Simulation summary

GGA-PBEsol gives the P$_{\mathrm{Te}}$ defect (next to 1 Cu and 3 Ga) in copper gallium telluride (CuGaTe$_{2}$) in R3m (doped with 12.5% phosphorus) a lattice constant a of 4.158 Å, a lattice constant c of 20.49 Å, a mean distance from the doped site to its 4 nearest neighbours of 2.368 Å and a change in volume per atom of -4.965 %. GGA-PBEsol predicts that a (100)-oriented slab of Cs$_{2}$NF (≈7-Å-thick layer, indices in the ordered crystal's lattice basis) has a lattice constant a of 7.330 Å, a lattice constant b of 7.479 Å, a mean distance to the nearest neighbour of 2.549 Å and a height between the outermost atoms of 5.280 Å. rev-vdW-DF2 predicts that Ge$_{2}$SSe in P2$_{1}$/m has a lattice constant a of 4.357 Å, a lattice constant b of 3.789 Å, a lattice constant c of 10.75 Å, a density of 4.796 g/cm³, a mean distance to the nearest neighbour of 2.495 Å and a β of the conventional cell of 90.63 °. r²SCAN predicts that alpha-zirconium has a lattice constant a of 3.246 Å and a lattice constant c of 5.152 Å. Measurements on Zr (P63/mmc) find a = 3.232, c = 5.148 Å (α, hP2, 298 K). GGA-PBE predicts that Ru$_{2}$CoNiAl$_{4}$ in R$\bar{3}$m has a lattice constant a of 4.158 Å and a lattice constant c of 20.35 Å. GGA-PBE gives Pd3Li3Al2 in Pmm2 a lattice constant a of 4.256 Å, a lattice constant b of 5.660 Å and a lattice constant c of 4.774 Å. r²SCAN predicts that Li2Si in R-3m has a lattice constant a of 4.334 Å and a lattice constant c of 18.45 Å. LDA predicts that monoclinic Ga2S3 in Cc has a lattice constant a of 10.95 Å, a lattice constant b of 6.314 Å, a lattice constant c of 6.962 Å, a density of 3.793 g/cm³, a mean distance to the nearest neighbour of 2.250 Å and a β of the conventional cell of 121.0 °. When it is measured, a = 11.127, b = 6.412, c = 7.038 Å (monoclinic alpha'-Ga2S3, 300 K, powder XRD, on the paper's own axes) and the density is 3.77 g/cm³ (monoclinic, wurtzite superstructure). LDA gives Nb$_{2}$Cr$_{2}$CN in P4mm a lattice constant a of 3.020 Å, a lattice constant c of 7.162 Å, a density of 8.027 g/cm³, a mean distance to the nearest neighbour of 2.027 Å and a shortest distance between two atoms of 1.958 Å. GGA-PBE predicts that Cd$_{4}$Hg$_{2}$S$_{3}$Se$_{3}$ in P3m1 has a lattice constant a of 4.308 Å and a lattice constant c of 21.09 Å. PBE+D3(BJ) predicts that the N$_{\mathrm{O}}$ defect (site 3 of 6) in CdSn$_{5}$O$_{6}$ in Pm (doped with 16.7% nitrogen) has a lattice constant a of 6.067 Å, a lattice constant b of 3.906 Å, a lattice constant c of 8.751 Å, a mean distance from the doped site to its 4 nearest neighbours of 2.206 Å and a change in volume per atom of -1.481 %. GGA-PBEsol predicts that the H$_{\mathrm{O}}$ defect (site 3 of 5) in silica (SiO$_{2}$) in C2 (1 out of 16) has a lattice constant a of 7.695 Å, a lattice constant b of 11.87 Å, a lattice constant c of 5.128 Å, a mean distance from the doped site to its 2 nearest neighbours of 1.960 Å and a change in volume per atom of 0.903 %. rev-vdW-DF2 gives Ge$_{3}$Br$_{2}$I$_{4}$ in P$\bar{3}$m1 a lattice constant a of 4.170 Å and a lattice constant c of 20.17 Å. rVV10 gives AuFeCr$_{2}$Te$_{6}$ in R3 a lattice constant a of 6.982 Å and a lattice constant c of 18.37 Å. GGA-PBE gives Au6Cu in R-3m a lattice constant a of 2.905 Å and a lattice constant c of 49.50 Å. GGA-PBEsol gives In substituting for Sn in SnSi2Ge3 in P3m1 (1 in 4) a lattice constant a of 4.024 Å, a lattice constant c of 10.07 Å, a mean distance from the doped site to its 4 nearest neighbours of 2.566 Å and a change in volume per atom of -0.521 %. GGA-PBEsol gives Ti$_{3}$VO$_{8}$ in Cm a lattice constant a of 12.08 Å, a lattice constant b of 3.718 Å, a lattice constant c of 6.501 Å, a density of 3.838 g/cm³, a mean distance to the nearest neighbour of 1.837 Å and a β of the conventional cell of 107.0 °. GGA-PBEsol predicts that IrCu$_{3}$Al$_{5}$ in Imm2 has a lattice constant a of 2.904 Å, a lattice constant b of 12.98 Å, a lattice constant c of 6.921 Å, a density of 6.588 g/cm³, a mean distance to the nearest neighbour of 2.469 Å and a shortest distance between two atoms of 2.437 Å. GGA-PBEsol gives HgZnS$_{2}$ in P3m1 a lattice constant a of 3.948 Å and a lattice constant c of 6.578 Å. GGA-PBE predicts that Ga$_{5}$P$_{4}$As in Cm has a lattice constant a of 13.02 Å, a lattice constant b of 3.926 Å, a lattice constant c of 9.619 Å, a density of 4.247 g/cm³, a mean distance to the nearest neighbour of 2.392 Å and a β of the conventional cell of 119.5 °. GGA-PBEsol gives Sn substituting for Cr (site 1 of 2) in ZrTi2Cr2N5 in R3m (1 in 8) a lattice constant a of 3.038 Å, a lattice constant c of 36.38 Å, a mean distance from the doped site to its 6 nearest neighbours of 2.158 Å and a change in volume per atom of 2.363 %. GGA-PBEsol predicts that the Cd$_{\mathrm{In}}$ defect in InGaAlN$_{3}$ in Imm2 (1 out of 5) has a lattice constant a of 3.248 Å, a lattice constant b of 3.236 Å, a lattice constant c of 14.07 Å, a mean distance from the doped site to its 4 nearest neighbours of 2.197 Å and a change in volume per atom of 0.176 %. GGA-PBEsol predicts that the Ge$_{\mathrm{Al}}$ defect (4-fold site) in a sheet of CuAl$_{2}$S$_{4}$ (1 out of 8) has a lattice constant a of 3.528 Å, a height between the outermost atoms of 9.592 Å, a mean distance from the doped site to its 4 nearest neighbours of 2.486 Å and a change in area per atom of -1.173 %. GGA-PBEsol predicts that the Li$_{\mathrm{Cu}}$ defect (next to 9 Cu and 3 Ni) in NiAgCu$_{2}$ in P2$_{1}$/m (doped with 6.25% lithium) has a lattice constant a of 4.548 Å, a lattice constant b of 2.641 Å, a lattice constant c of 8.499 Å, a mean distance from the doped site to its 12 nearest neighbours of 2.570 Å and a change in volume per atom of 0.240 %.